compound & symmetry & case & method & remark & result & experiment \\
\hline
hexagonal SmNi₆Sn₆ & P6/mmm, no. 191 & - & PBE & - & lattice constant a 5.463 Å; length of lattice vector c 8.658 Å & - \\
Sn4GeSeTe4 & R3m & - & PBE & - & lattice constant a 4.412 Å; length of lattice vector c 55.58 Å; density ρ 6.044 g/cc; average distance from each atom to its closest neighbor 3.005 Å; shortest Te–X distance (X in the first shell) 2.931 Å; distance from Te to its farthest first-shell neighbor 3.363 Å & - \\
Mo3Ru3Co & R3m & - & PBEsol & - & lattice constant a 2.699 Å; length of lattice vector c 46.02 Å; density ρ 11.15 g/cc; average distance from each atom to its closest neighbor 2.667 Å; shortest Mo–X distance (X in the first shell) 2.625 Å; distance from Mo to its farthest first-shell neighbor 2.752 Å & - \\
CsCl-type AgLa & Pm-3m, no. 221 & - & PBE & - & lattice constant a 3.831 Å; density ρ 7.287 g/cc; average distance from each atom to its closest neighbor 3.318 Å; shortest La–X distance (X in the first shell) 3.318 Å; distance from La to its farthest first-shell neighbor 3.318 Å & a = 3.814 Å (CsCl type, polycrystal, 298 K, X-ray diffraction) \\
tetragonal ScAlN₂ & P4/mmm, no. 123 & - & r2SCAN & - & lattice constant a 3.049 Å; length of lattice vector c 4.324 Å; density ρ 4.128 g/cc; average distance from each atom to its closest neighbor 2.156 Å & - \\
wurtzite boron phosphide & - & - & PBE & - & lattice constant a 3.198 Å; length of lattice vector c 5.303 Å; density ρ 2.954 g/cc; average distance from each atom to its closest neighbor 1.963 Å; shortest P–X distance (X in the first shell) 1.963 Å; distance from P to its farthest first-shell neighbor 1.985 Å & BP (sphalerite, F-43m): density 2.9 g/cm³ (low-temperature form) \\
KFeVO4 & Cmcm & - & PBE+U & - & lattice constant a 5.831 Å; cell parameter along the b axis 9.316 Å; length of lattice vector c 7.423 Å & - \\
monoclinic InGa₂P₃ & Cm, no. 8 & - & PBEsol & - & lattice constant a 14.61 Å; cell parameter along the b axis 3.931 Å; length of lattice vector c 9.447 Å; density ρ 4.416 g/cc; average distance from each atom to its closest neighbor 2.382 Å; lattice parameter β (conventional cell) 105.8 degrees & - \\
orthorhombic Ba₂CaAs₂ & Cmc2₁, no. 36 & +1.2% (001) biaxial strain & PBEsol & - & lattice constant a 4.767 Å; cell parameter along the b axis 18.03 Å; length of lattice vector c 8.142 Å; density ρ 4.408 g/cc; average distance from each atom to its closest neighbor 3.039 Å; shortest Ca–X distance (X in the first shell) 2.878 Å & - \\
Cu3Zn2Al5 & Cm & -1.2% uniaxial strain along [001] & PBEsol & - & lattice constant a 12.14 Å; cell parameter along the b axis 4.203 Å; length of lattice vector c 6.945 Å; density ρ 5.241 g/cc; average distance from each atom to its closest neighbor 2.475 Å; shortest Zn–X distance (X in the first shell) 2.483 Å & - \\
orthorhombic HfSi₅C₄Ge₂ & Pmm2, no. 25 & +0.8% (100) biaxial strain & PBE & - & lattice constant a 3.365 Å; cell parameter along the b axis 3.420 Å; length of lattice vector c 15.23 Å; density ρ 4.853 g/cc; average distance from each atom to its closest neighbor 2.065 Å; shortest Ge–X distance (X in the first shell) 2.313 Å & - \\
orthorhombic SnSiO₄ & Cmmm, no. 65 & -1.2% (010) biaxial strain & PBEsol & - & lattice constant a 6.203 Å; cell parameter along the b axis 6.454 Å; length of lattice vector c 2.921 Å; density ρ 5.986 g/cc; average distance from each atom to its closest neighbor 1.825 Å; shortest O–X distance (X in the first shell) 1.747 Å & - \\
orthorhombic ScVGaAs & Pmn2₁, no. 31 & P = 16 GPa & PBEsol & - & lattice constant a 3.612 Å; cell parameter along the b axis 6.445 Å; length of lattice vector c 4.991 Å; density ρ 6.875 g/cc; average distance from each atom to its closest neighbor 2.475 Å; distance from As to its farthest first-shell neighbor 3.121 Å & - \\
Cs2PtCl3I3 & R3m & - & PBE & - & lattice constant a 8.036 Å; length of lattice vector c 19.37 Å; density ρ 4.358 g/cc; average distance from each atom to its closest neighbor 2.813 Å & - \\
orthorhombic BaSrHfTiO₆ & Pmmm, no. 47 & ε_[001] = -1.5%, uniaxial & PBE & - & lattice constant a 4.122 Å; cell parameter along the b axis 5.790 Å; length of lattice vector c 5.680 Å; density ρ 6.704 g/cc; average distance from each atom to its closest neighbor 2.172 Å; shortest Ti–X distance (X in the first shell) 1.971 Å & - \\
TiCrO3 & R3c & - & PBEsol & - & lattice constant a 4.933 Å; length of lattice vector c 13.80 Å; density ρ 5.064 g/cc; average distance from each atom to its closest neighbor 1.963 Å & - \\
Ruddlesden–Popper Sr₃Co₂O₅Cl₂ & - & ε_[110] = +1.5%, uniaxial & PBE+D3(BJ) & - & lattice constant a 3.876 Å; length of lattice vector c 23.81 Å; density ρ 4.936 g/cc; average distance from each atom to its closest neighbor 2.253 Å; shortest Co–X distance (X in the first shell) 1.830 Å; distance from Co to its farthest first-shell neighbor 1.952 Å & unstrained Sr3Co2O5Cl2 (I4/mmm): a = 3.914, c = 24.01 Å (diffraction) \\
orthorhombic In₂ClI & Amm2, no. 38 & - & rev-vdW-DF2 & - & lattice constant a 4.687 Å; cell parameter along the b axis 4.675 Å; length of lattice vector c 12.30 Å; density ρ 4.831 g/cc; average distance from each atom to its closest neighbor 3.017 Å & - \\
Al2PAs & P3m1 & at 2 GPa & PBE & - & lattice constant a 3.930 Å; length of lattice vector c 12.92 Å; density ρ 3.072 g/cc; average distance from each atom to its closest neighbor 2.397 Å; shortest P–X distance (X in the first shell) 2.373 Å; distance from P to its farthest first-shell neighbor 2.392 Å & - \\
SrMgOS & R3m & at 12 GPa & PBE & - & lattice constant a 3.541 Å; length of lattice vector c 17.47 Å; density ρ 4.200 g/cc; average distance from each atom to its closest neighbor 2.405 Å; shortest Sr–X distance (X in the first shell) 2.450 Å; distance from Sr to its farthest first-shell neighbor 2.450 Å & - \\
orthorhombic cesium copper tribromide & C222₁, no. 20 & -1% (010) biaxial strain & r2SCAN & - & lattice constant a 7.621 Å; cell parameter along the b axis 12.89 Å; length of lattice vector c 12.59 Å; density ρ 4.685 g/cc; average distance from each atom to its closest neighbor 2.664 Å; shortest Cu–X distance (X in the first shell) 2.372 Å & CsCuBr3 (C2221): a = 7.666, b = 12.776, c = 12.653 Å (diffraction, on the paper's own axes) \\
hexagonal MgCdC₁₂ & P6/mmm, no. 191 & P = 15 GPa & PBEsol & - & lattice constant a 4.253 Å; length of lattice vector c 8.473 Å; density ρ 3.514 g/cc; average distance from each atom to its closest neighbor 1.571 Å; shortest Mg–X distance (X in the first shell) 2.270 Å; distance from Mg to its farthest first-shell neighbor 2.270 Å & - \\
tetragonal Hf₃NbO₈ & P-4m2, no. 115 & - & PBEsol & - & lattice constant a 3.548 Å; length of lattice vector c 10.17 Å; density ρ 9.813 g/cc; average distance from each atom to its closest neighbor 2.052 Å & - \\
rhombohedral WNb₂Mo₃Co₇ & R3m, no. 160 & - & PBEsol & - & lattice constant a 4.725 Å; length of lattice vector c 25.34 Å; density ρ 10.88 g/cc; average distance from each atom to its closest neighbor 2.465 Å & - \\
CoCu & Cmmm & at 20 GPa & PBEsol & - & lattice constant a 2.557 Å; cell parameter along the b axis 3.912 Å; length of lattice vector c 4.028 Å; density ρ 10.09 g/cc; average distance from each atom to its closest neighbor 2.337 Å; shortest Cu–X distance (X in the first shell) 2.337 Å & - \\
rhombohedral TiBiFe₂O₆ & R3, no. 146 & P = 9 GPa & PBE & - & lattice constant a 5.269 Å; length of lattice vector c 13.88 Å; density ρ 6.934 g/cc; average distance from each atom to its closest neighbor 1.980 Å; shortest Fe–X distance (X in the first shell) 1.951 Å; distance from Fe to its farthest first-shell neighbor 2.138 Å & - \\
cubic GeFe₂O₄ & Fd-3m, no. 227 & P = 12 GPa & PBE & - & lattice constant a 8.285 Å; density ρ 5.800 g/cc; average distance from each atom to its closest neighbor 1.863 Å; shortest O–X distance (X in the first shell) 1.775 Å; distance from O to its farthest first-shell neighbor 1.775 Å; volumetric change -5.854 % & GeFe2O4 (spinel, Fd-3m) at ambient pressure: density 5.55 g/cm³; GeFe2O4 (spinel, Fd-3m) at ambient pressure: a = 8.409 Å (natural brunogeierite) \\
berlinite (aluminum phosphate) & P3₂21, no. 154 & ε_[11-20] = -3%, uniaxial & PBEsol & - & lattice constant a 4.972 Å; length of lattice vector c 11.06 Å; density ρ 2.615 g/cc; average distance from each atom to its closest neighbor 1.569 Å; shortest P–X distance (X in the first shell) 1.532 Å; distance from P to its farthest first-shell neighbor 1.537 Å & unstrained AlPO4 (berlinite, P3121): a = 4.943, c = 10.974 Å, density 2.64 g/cm³ \\
trigonal MgCdZn₂S₄ & P3m1, no. 156 & ε_[11-20] = +0.75%, uniaxial & PBE & - & lattice constant a 3.970 Å; length of lattice vector c 13.04 Å; density ρ 3.672 g/cc; average distance from each atom to its closest neighbor 2.397 Å; shortest Zn–X distance (X in the first shell) 2.348 Å; distance from Zn to its farthest first-shell neighbor 2.414 Å & - \\
LiFePO4 & Pnma & +0.8% biaxial strain in the (100) plane & PBE & not the ground state & lattice constant a 10.34 Å; cell parameter along the b axis 6.084 Å; length of lattice vector c 4.771 Å; density ρ 3.492 g/cc; average distance from each atom to its closest neighbor 1.710 Å; shortest Fe–X distance (X in the first shell) 2.071 Å & LiFePO4 (olivine, Pnma): a = 4.695, b = 10.319, c = 6.003 Å (powder, 300 K, Pbnm setting, X-ray diffraction, on the paper's own axes); unstrained LiFePO4 (olivine, Pnma): density 3.6 g/cm³ (theoretical (X-ray) density) \\
monoclinic RuPtNi₂Ge₄ & Pm, no. 6 & +1.2% (001) biaxial strain & PBEsol & - & lattice constant a 5.434 Å; cell parameter along the b axis 3.588 Å; length of lattice vector c 5.985 Å; density ρ 10.02 g/cc; average distance from each atom to its closest neighbor 2.411 Å; shortest Ni–X distance (X in the first shell) 2.407 Å & - \\
monoclinic zirconium titanate & C2/m, no. 12 & -1.5% (001) biaxial strain & PBE & - & lattice constant a 10.82 Å; cell parameter along the b axis 3.859 Å; length of lattice vector c 7.888 Å; density ρ 4.349 g/cc; average distance from each atom to its closest neighbor 1.979 Å; shortest Ti–X distance (X in the first shell) 1.951 Å & unstrained ZrTiO4 (orthorhombic, Pbcn): density 5.15 g/cm³ (theoretical density from unit cell) \\